Computed values

HgAgNa₂F₇ (Imma)
functional: HSE06 hybrid DFT
calculated bandgap energy: 2.28 eV

lithium scandium bromide (C2/m)
functional: HSE06 hybrid DFT
calculated bandgap energy: 4.41 eV

Cs3PrS3 (C2/m)
functional: r2SCAN meta-GGA
heat of formation: -1.66 eV/atom

sodium trisilicate (C2/c)
functional: r2SCAN meta-GGA
calculated bandgap energy: 5.74 eV

Lu₂CaTe₄ (P2/c)
functional: r²SCAN+rVV10
volume: 32.4 Å³ per atom

Ca3Mn2Ag2Bi4 (C2)
functional: r²SCAN+rVV10
volume: 27.3 Å³ per atom

CuB₆S₂ (C2/m)
functional: GGA-PBE
volume: 10.8 Å³ per atom

TlTaN2Br6 (Cm)
functional: r²SCAN+rVV10
G: 6 GPa
elastic modulus (E): 17 GPa

vanadium oxydifluoride (Cc)
functional: r²SCAN+U
largest atomic magnetic moment: 0.74 μB
magnetic polarization J: 0.00 T
min(E_non-FM) − EFM: -5 meV per magnetic atom

CuNiEu (Imma)
functional: r2SCAN meta-GGA
net magnetic moment μ: 2.35 μ_B/atom

HfSe4 (C2/c), no spin
functional: r²SCAN+rVV10
heat of formation: -0.85 eV/atom

Pd₂CaKH₆ (Fm-3m)
functional: GGA-PBEsol
net magnetic moment μ: 0.00 μ_B/atom

CaBe₂B₂O₆ (R-3)
functional: HSE06 hybrid DFT
calculated Eg (direct): 7.06 eV

LaMnSi (P4/nmm)
functional: r2SCAN meta-GGA
heat of formation: -0.61 eV/atom

NbK₂I₄F₂ (I4/mmm), bands: r2scan
functional: constrained RPA (on r²SCAN's bands without spin)
constrained-RPA on-site interaction U for the frontier d manifold: 3.2 eV
U_cRPA/W for the frontier d states: 6.39
ion-to-ion electron-transfer cost over the orbitals' spread due to hopping: 6.42

rubidium niobate (I4/m)
functional: r2SCAN meta-GGA
volume: 26.8 Å³ per atom
expt.: RbNbO3 (P-1): volume = 17.24 Å³/atom (diffraction)

Ni₂Mg₄GeO₈ (I4/mmm)
functional: r²SCAN+U
largest atomic magnetic moment: 1.66 μB
magnetic polarization J: 0.00 T
min(E_non-FM) − EFM: -117 meV per magnetic atom

Cu₄RbCl₅ (I-4)
functional: HSE06 hybrid DFT
heat of formation: -0.91 eV/atom

CrV (Cmmm)
functional: r2SCAN meta-GGA
largest atomic magnetic moment: 1.87 μB
magnetic polarization J: 0.00 T
absolute value of the spin polarization at EF: 0.0 %
min(E_non-FM) − EFM: -20 meV per magnetic atom

Hf₂NaN₃ (Cmc2₁)
functional: GGA-PBE
volume: 16.1 Å³ per atom

Al₃NiSc₃Si₂ (P-62m)
functional: r2SCAN meta-GGA
net magnetic moment μ: 0.00 μ_B/atom

SrLi₂SiS₄ (I-42m)
functional: r²SCANh
calculated Eg (direct): 3.81 eV
mass density: 2.62 g cm⁻³
energy above the lowest-energy combination of other phases: -26 meV per atom
expt.: band gap = 3.94 eV (tetragonal), density = 2.661 g/cm³ (tetragonal, X-ray density)

TiKIO₆ (P312)
functional: GGA-PBE
mass density: 3.59 g cm⁻³
energy above the lowest-energy combination of other phases: 26 meV per atom
cohesive energy (E_coh): 4.42 eV/atom

CuAu2O4 (P4/m)
functional: r2SCAN meta-GGA
largest atomic magnetic moment: 0.57 μB
magnetic polarization J: 0.00 T
min(E_non-FM) − EFM: -4 meV per magnetic atom

Ge₂SiO₆ (Pmc2₁)
functional: r²SCAN+rVV10
calculated bandgap energy: 3.25 eV

AlZnRu₄Ti₂ (P4/mmm)
functional: r2SCAN meta-GGA
calculated bandgap energy: 0.00 eV

Mo₂NdBaO₆ (P4/mmm)
functional: GGA-PBE
G: 60 GPa
elastic modulus (E): 162 GPa

Ta3Mn5Sn2 (R-3m)
functional: r2SCAN meta-GGA
heat of formation: -0.04 eV/atom

Al₈Mn₃O₁₈ (P2/c)
functional: r²SCAN+U
volume: 8.8 Å³ per atom

Fe2Ru6AlSi3 (P4/mmm)
functional: r2SCAN meta-GGA
heat of formation: -0.51 eV/atom

TaPaO₅ (C2/c)
functional: HSE06 hybrid DFT
calculated bandgap energy: 4.42 eV

Fe₂BaOSe₂ (Pmmn)
functional: r2SCAN meta-GGA
mass density: 5.16 g cm⁻³
energy above the lowest-energy combination of other phases: 25 meV per atom
cohesive energy (E_coh): 4.61 eV/atom